First-principles data

Q: What does PBEsol give for L12 NbRu3 ((001) plane strained biaxially by -2.4%) (remark: without LO-TO splitting)?
A: The highest Γ-point phonon frequency is 227 1/cm.

Task: estimate the optB88-vdW result for HfSnS4 (P-3m1) (remark: without LO-TO splitting).
Answer: highest Γ-point phonon frequency 342 1/cm

Task: estimate the PET-MAD-S 1.6 (machine-learned potential) result for Cd5HgS3Te3 (P3m1) (remark: without LO-TO splitting).
Answer: highest Γ-point phonon frequency 273 1/cm

Q: What does r2SCAN give for ScInGa2O6 (P-3m1) (remark: without LO-TO splitting)?
A: The highest Γ-point phonon frequency is 687 1/cm.

Q: What does r2SCAN give for a sheet of Sn2CO2 (+6% biaxial strain in its plane) (remark: without LO-TO splitting)?
A: The highest Γ-point phonon frequency is 649 1/cm.

Task: estimate the PET-OMAD-S (machine-learned potential) result for Cu2GaBSi2 (P-6m2) (remark: without LO-TO splitting).
Answer: highest Γ-point phonon frequency 492 1/cm

Task: estimate the LDA result for PbSiGe2 (P3m1) (remark: without LO-TO splitting).
Answer: highest Γ-point phonon frequency 367 1/cm

Task: estimate the SevenNet-l3i5 (machine-learned potential) result for Cr6RuCoN2 (P4/mmm) (remark: without LO-TO splitting).
Answer: highest Γ-point phonon frequency 875 1/cm

Q: What does SevenNet-0 (machine-learned potential) give for GeSi5 (I-4m2) ((001) plane strained biaxially by -0.75%) (remark: without LO-TO splitting)?
A: The highest Γ-point phonon frequency is 404 1/cm.

Task: estimate the PBEsol result for B3 aluminum phosphide (remark: without LO-TO splitting).
Answer: highest Γ-point phonon frequency 434 1/cm
As measured, AlP (F-43m) has a zone-centre TO phonon of 54.5 meV, or 440 cm⁻¹ (zincblende).

Task: estimate the bond-order (force field) result for cubic gallium arsenide (uniaxial [111] strain of -4.5%, laterally clamped) (remark: without LO-TO splitting).
Answer: highest Γ-point phonon frequency 323 1/cm
Experiment gives unstrained GaAs (F-43m) a highest zone-centre phonon of 269 cm⁻¹ (far-infrared ellipsometry).

Task: estimate the SevenNet-l3i5 (machine-learned potential) result for Na6Se2O8FCl (Fm-3m) (remark: without LO-TO splitting).
Answer: highest Γ-point phonon frequency 829 1/cm

Q: What does SevenNet-0 (machine-learned potential) give for Hf6C5N (P-3m1) (remark: without LO-TO splitting)?
A: The highest Γ-point phonon frequency is 659 1/cm.

Task: estimate the PBEsol result for CaPb5SnGeO2 (Amm2) (remark: without LO-TO splitting).
Answer: highest Γ-point phonon frequency 401 1/cm

Task: estimate the PBEsol result for TaMoC2 (P-3m1) (remark: without LO-TO splitting).
Answer: highest Γ-point phonon frequency 671 1/cm

Task: estimate the SevenNet-0 (machine-learned potential) result for CdZnSn2O6 (R3) (remark: without LO-TO splitting).
Answer: highest Γ-point phonon frequency 572 1/cm